ordered Mg<sub>0.5</sub>Zn<sub>0.5</sub>Br<sub>2</sub> in Cmmm, No. 65 was studied in PBE+D3, where its calculated VBM–CBM gap equals 1.88 eV. Within PBEsol, Zn<sub>3</sub>Mn in Pm-3m, No. 221 (remark: not the ground state) is found to have an elastic constant C<sub>12</sub> of 76.95 GPa, an elastic constant C<sub>44</sub> of 82.58 GPa, a largest local magnetic moment (spin contribution) of 2.551 μ_B, a ν (Hill average) of 0.253, a longitudinal wave speed c<sub>L</sub> in a polycrystal of 4.780 km s⁻¹ and a shear sound speed (polycrystalline) of 2.750 km s⁻¹. Experimentally, Zn3Mn (α) has an ordered moment of 2.5 μB (for Mn, neutron diffraction). Within PBE0@PBE, ordered In<sub>0.75</sub>Ga<sub>0.25</sub>Se in P3m1, No. 156 is found to have a calculated direct band gap of 1.627 eV. MgEu2BSi2 in Fddd was studied in PBE+U, where its largest local magnetic moment (spin contribution) equals 6.760 μ_B. Within PBEsol, ordered Ge<sub>0.2</sub>Si<sub>0.8</sub>C in P3m1, No. 156 is found to have a calculated direct band gap of 2.647 eV. K<sub>2</sub>MgHfO<sub>4</sub> in C2/m, No. 12 was studied in PBE, where its volume equals 14.0 A^3/atom. Within MACE-MPA-0 (machine-learned potential), PbSi<sub>3</sub>C<sub>2</sub>Ge<sub>2</sub> in Amm2, No. 38 (remark: doubtful: it relaxed to a cell whose proportions differ from the given one's by over 8%) is found to have a lowest q = 0 optical phonon frequency ν<sub>opt</sub> (minus sign if imaginary) of -66.15 cm^-1. Within PBE, La<sub>2</sub>ScAlO<sub>6</sub> in P4/mmm, No. 123 (remark: doubtful) is found to have a hole effective mass m<sub>h</sub>* harmonically averaged over directions of 1.175 m_0. Within r²SCAN+rVV10, HfZr<sub>2</sub>SiO<sub>8</sub> in Amm2, No. 38 (lattice fixed to that of HfZr<sub>2</sub>GeO<sub>8</sub>) is found to have a hole effective mass m<sub>h</sub>* harmonically averaged over directions of 3.197 m_0. elpasolite Rb<sub>2</sub>KScF<sub>6</sub> was studied in optB88-vdW, where its m<sub>e</sub>* equals 0.52 m_0. Within SevenNet-0 (machine-learned potential), TiNiGeSi in Pmn2<sub>1</sub>, No. 31 is found to have an E<sub>f</sub> of -0.47 eV atom⁻¹. δ-NbNi<sub>3</sub> (ε<sub>biax</sub> = +1.5% in the (001) plane) was studied in RPBE, where its D(E) averaged from about 0.2 eV below to about 0.2 eV above E<sub>F</sub> equals 0.669 states/eV per atom. Within PBE, In2AlP3 in P3m1 (-1% biaxial strain in the (11-20) plane) is found to have a unit-cell parameter a of 4.079 Å, a lattice parameter c of 9.968 Å, a crystal density of 4.007 g/cm^3, a ⟨d<sub>NN</sub>⟩ of 2.458 Å, a minimum first-shell distance around In of 2.528 Å and a maximum distance from In to its first-shell neighbors of 2.570 Å. Within MACE-MPA-0 (machine-learned potential), Ga3PAsBi in Imm2 is found to have an E<sub>f</sub> of -0.21 eV atom⁻¹. Within PBEsol+U, wurtzite cadmium monoxide is found to have a volume of 16.3 A^3/atom. Experimentally, CdO (Fm-3m) has a volume of 12.94 Å³/atom (diffraction). VMoSTe<sub>3</sub> in P3m1, No. 156 (lattice fixed to that of WMoSTe<sub>3</sub>) was studied in rVV10, where its calculated VBM–CBM gap equals 0.00 eV.